Q: What does DFT-HSE06 give for CsLa2AgS4 in Cmcm?
A: The theoretical minimum direct band gap is 2.38 eV.

Task: estimate the DFT-HSE06 result for TlIn5Se7 in No. 11.
Answer: theoretical minimum direct band gap 0.77 eV

Task: estimate the HSE06+D3 result for Ca2ZnAsN in No. 11.
Answer: theoretical minimum direct band gap 1.87 eV, volumetric mass density 4.18 g/cm^3 and ΔE vs. competing phases -20 meV/atom

Task: estimate the DFT-HSE06 result for SrLaGaO4 in No. 19.
Answer: theoretical minimum direct band gap 5.43 eV

Q: What does r²SCANh give for MgHg2Te3 in No. 9?
A: The theoretical minimum direct band gap is 1.11 eV, the theoretical electronic band gap Eg with SOC included is 0.85 eV, the volumetric mass density is 6.46 g/cm^3 and the ΔE vs. competing phases is 11 meV/atom.

Task: estimate the DFT-r2SCAN result for AgCd2BS4 in No. 31.
Answer: theoretical minimum direct band gap 2.01 eV

Task: estimate the DFT-HSE06 result for Cd2GeSiP4 in No. 82.
Answer: theoretical minimum direct band gap 2.09 eV, theoretical electronic band gap Eg with SOC included 2.09 eV, volumetric mass density 4.27 g/cm^3 and ΔE vs. competing phases 0 meV/atom

Q: What does DFT-HSE06 give for SrAu2GeS4 in I222?
A: The theoretical minimum direct band gap is 1.81 eV.

Task: estimate the DFT-HSE06 result for brannerite-type MgV2O6.
Answer: theoretical minimum direct band gap 4.17 eV

Task: estimate the DFT-HSE06 result for Ga3AlP4 in No. 121.
Answer: theoretical minimum direct band gap 2.30 eV

Task: estimate the DFT-HSE06 result for Ba2CdTe3 in Pnma.
Answer: theoretical minimum direct band gap 2.16 eV and theoretical electronic band gap Eg with SOC included 1.90 eV

Q: What does DFT-HSE06 give for Sc2TiO5 in No. 36?
A: The theoretical minimum direct band gap is 5.09 eV, the volumetric mass density is 3.64 g/cm^3 and the ΔE vs. competing phases is -6 meV/atom.

Q: What does DFT-HSE06 give for Ca5(BO3)3F in No. 8?
A: The theoretical minimum direct band gap is 6.11 eV.

Q: What does DFT-HSE06 give for mazorite (Ba3(PO4)2)?
A: The theoretical minimum direct band gap is 7.10 eV.

Q: What does DFT-HSE06 give for CdSbO3 in No. 146?
A: The theoretical minimum direct band gap is 3.09 eV.

Task: estimate the DFT-HSE06 result for ZnAlSbTe in R3m.
Answer: theoretical minimum direct band gap 2.00 eV, theoretical electronic band gap Eg with SOC included 1.75 eV, volumetric mass density 4.86 g/cm^3 and ΔE vs. competing phases 11 meV/atom

Q: What does DFT-HSE06 give for Ba3Ca2Si2N6 in C2/c?
A: The theoretical minimum direct band gap is 2.77 eV.

Task: estimate the DFT-HSE06 result for La7Nb3W4O30 in R3.
Answer: theoretical minimum direct band gap 4.95 eV, volumetric mass density 7.04 g/cm^3 and ΔE vs. competing phases 10 meV/atom

Task: estimate the DFT-HSE06 result for CsAsOF4 in No. 14.
Answer: theoretical minimum direct band gap 6.47 eV and theoretical electronic band gap Eg with SOC included 6.47 eV

Task: estimate the PBE0 result for DyNbO4 in I41/a (remark: 4f levels left out).
Answer: theoretical minimum direct band gap 6.51 eV
Measurements on DyNbO4 (C2/c) find an optical gap of 4.93 eV (from a fit with excitons, not a Tauc plot, at room temperature, by diffuse reflectance, on a powder).

Q: What does DFT-HSE06 give for CaLaGa3S7 in Cmm2?
A: The theoretical minimum direct band gap is 3.38 eV.

Q: What does DFT-HSE06 give for Bi2SiO5 in Cmc21?
A: The theoretical minimum direct band gap is 4.04 eV.

Q: What does DFT-HSE06 give for ZrGeTe3 in No. 62?
A: The theoretical minimum direct band gap is 0.41 eV and the theoretical electronic band gap Eg with SOC included is 0.26 eV.

Q: What does DFT-HSE06 give for Li4TiO4 in No. 63?
A: The theoretical minimum direct band gap is 6.62 eV, the volumetric mass density is 2.61 g/cm^3 and the ΔE vs. competing phases is -13 meV/atom.